Simulation summary

hedenbergite (CaFeSi2O6)
functional: HSE06
high-frequency relative permittivity: 3.00
RI: 1.73
linear birefringence: 0.029
R (below Eg): 0.072
electronic polarisability: 10.8 Å³ per formula unit
experiment: refractive index = 1.74 (hedenbergite, at 589 nm, mean refractive index), size of the birefringence = 0.025 (hedenbergite, single crystal, at 589 nm, natural mineral, gamma minus alpha)

B-type Sc2O3 (space group C2/m)
functional: HSE06
high-frequency relative permittivity: 4.24
RI: 2.06
linear birefringence: 0.044
R (below Eg): 0.120
electronic polarisability: 6.87 Å³ per formula unit
experiment: Sc2O3 (Ia-3): electronic permittivity = 3.96 (square of refractive index), refractive index = 1.9943 (single crystal, at 589.3 nm, small-prism refractometry)

LaY3S6 (lanthanum yttrium sulfide) (space group P21/m)
functional: HSE06
high-frequency relative permittivity: 5.88
RI: 2.42
linear birefringence: 0.041
R (below Eg): 0.173
electronic polarisability: 35.7 Å³ per formula unit

SrSn2Te3 (strontium tin telluride) (space group Immm)
functional: HSE06
high-frequency relative permittivity: 17.9
RI: 4.23
linear birefringence: 1.063
R (below Eg): 0.381
electronic polarisability: 41.1 Å³ per formula unit

beta-BiFeO3 (space group Pnma)
functional: HSE06
high-frequency relative permittivity: 6.99
RI: 2.64
linear birefringence: 0.042
R (below Eg): 0.203
electronic polarisability: 9.56 Å³ per formula unit
experiment: BiFeO3 (R3c): refractive index = 2.6 (film, at 635 nm, approximate, on quartz, grown at 700 °C, transmission); BiFeO3 (R3c): size of the birefringence = 0.34 (at 550 nm, optically negative, 297 K, retardation measured on an oblique cut)

BaCu2HfS4 (space group I222)
functional: r2SCAN
high-frequency relative permittivity: 5.89
lattice contribution to the permittivity ε_latt: 7.08
RI: 2.43
linear birefringence: 0.131
R (below Eg): 0.173
electronic polarisability: 28.5 Å³ per formula unit

Ba5Ir2O10 (barium iridium oxide) (space group C2221)
functional: PBEsol+U
high-frequency relative permittivity: 9.81
lattice contribution to the permittivity ε_latt: 16.9
RI: 3.13
linear birefringence: 0.245
R (below Eg): 0.266
electronic polarisability: 47.9 Å³ per formula unit

ScGeNbO6 (space group P42nm)
functional: r2SCAN
high-frequency relative permittivity: 4.91
lattice contribution to the permittivity ε_latt: 23.6
RI: 2.21
linear birefringence: 0.115
R (below Eg): 0.143
electronic polarisability: 13.4 Å³ per formula unit

InP3O9 (space group Cc)
functional: r2SCAN
high-frequency relative permittivity: 2.55
lattice contribution to the permittivity ε_latt: 2.96
RI: 1.60
linear birefringence: 0.021
R (below Eg): 0.053
electronic polarisability: 14.1 Å³ per formula unit

Cu2MgSiTe4 (space group I-42m)
functional: r2SCAN and r2SCAN+rVV10
high-frequency relative permittivity: 9.25
lattice contribution to the permittivity ε_latt: 1.46
RI: 3.04
linear birefringence: 0.175
R (below Eg): 0.255
electronic polarisability: 38.4 Å³ per formula unit

Zn3CoFe8O16 (zinc cobalt iron oxide) (space group P-4m2)
functional: r2SCAN+U and HSE06
high-frequency relative permittivity: 4.83
lattice contribution to the permittivity ε_latt: 10.4
RI: 2.20
linear birefringence: 0.011
R (below Eg): 0.140
electronic polarisability: 40.4 Å³ per formula unit

alpha-Ni2P2O7
functional: r2SCAN+U and HSE06
high-frequency relative permittivity: 3.04
lattice contribution to the permittivity ε_latt: 3.68
RI: 1.74
linear birefringence: 0.036
R (below Eg): 0.074
electronic polarisability: 11.4 Å³ per formula unit

Sr2CdAs2 (strontium cadmium arsenide) (space group Cmc21)
functional: HSE06
high-frequency relative permittivity: 8.60
RI: 2.93
linear birefringence: 0.042
R (below Eg): 0.242
electronic polarisability: 24.4 Å³ per formula unit

Sr2YF8 (strontium yttrium fluoride) (space group P-1)
functional: r2SCAN and HSE06
remark: has imaginary modes
high-frequency relative permittivity: 2.49
RI: 1.58
linear birefringence: 0.207
R (below Eg): 0.050
electronic polarisability: 12.0 Å³ per formula unit
highest polar LO phonon frequency: 458 cm⁻¹

Sc6IrO12 (scandium iridium oxide) (space group R-3)
functional: r2SCAN and HSE06
high-frequency relative permittivity: 5.24
lattice contribution to the permittivity ε_latt: 19.1
RI: 2.29
linear birefringence: 0.061
R (below Eg): 0.154
electronic polarisability: 30.0 Å³ per formula unit

Sr2PdScO6 (space group P21/c)
functional: HSE06
high-frequency relative permittivity: 14.2
RI: 3.77
linear birefringence: 0.721
R (below Eg): 0.338
electronic polarisability: 24.6 Å³ per formula unit

δ-GaSe (space group P63mc)
functional: r2SCAN and r2SCAN+rVV10
high-frequency relative permittivity: 6.82
lattice contribution to the permittivity ε_latt: 2.09
RI: 2.61
linear birefringence: 0.339
R (below Eg): 0.199
electronic polarisability: 7.74 Å³ per formula unit
experiment: GaSe (hexagonal, P-6m2): size of the birefringence = 0.34 (approximate); GaSe (phase not stated): electronic permittivity = 6.55, refractive index = 2.6 (mid-infrared)

CaAl2As2 (calcium aluminum arsenide) (space group R-3m)
functional: HSE06
high-frequency relative permittivity: 9.45
RI: 3.07
linear birefringence: 0.042
R (below Eg): 0.259
electronic polarisability: 20.5 Å³ per formula unit

BiMgVO5 (space group P21/c)
functional: r2SCAN
high-frequency relative permittivity: 4.13
lattice contribution to the permittivity ε_latt: 11.3
RI: 2.03
linear birefringence: 0.250
R (below Eg): 0.116
electronic polarisability: 13.6 Å³ per formula unit

AgCuFeF6 (silver copper iron fluoride) (space group C2/c)
functional: HSE06
high-frequency relative permittivity: 2.51
RI: 1.58
linear birefringence: 0.076
R (below Eg): 0.051
electronic polarisability: 9.92 Å³ per formula unit

Ga4Se3S (space group P63mc)
functional: HSE06
high-frequency relative permittivity: 6.38
RI: 2.53
linear birefringence: 0.338
R (below Eg): 0.187
electronic polarisability: 29.2 Å³ per formula unit
experiment: Ga4Se3S (alloy, P-6m2): refractive index = 2.78 (in the basal plane, 300 K, near-normal reflectance)

TeSe2 (space group C2/m)
functional: r2SCAN and r2SCAN+rVV10
remark: has imaginary modes
high-frequency relative permittivity: 12.3
RI: 3.51
linear birefringence: 1.765
R (below Eg): 0.309
electronic polarisability: 18.2 Å³ per formula unit
highest polar LO phonon frequency: 185 cm⁻¹

BaCuO2 (barium copper oxide) (space group Cmcm)
functional: HSE06
high-frequency relative permittivity: 4.06
RI: 2.01
linear birefringence: 0.223
R (below Eg): 0.113
electronic polarisability: 7.81 Å³ per formula unit

Mg6VO8 (magnesium vanadium oxide) (space group Fm-3m)
functional: r2SCAN+U and HSE06
high-frequency relative permittivity: 3.27
lattice contribution to the permittivity ε_latt: 7.33
RI: 1.81
linear birefringence: 0.000
R (below Eg): 0.083
electronic polarisability: 15.2 Å³ per formula unit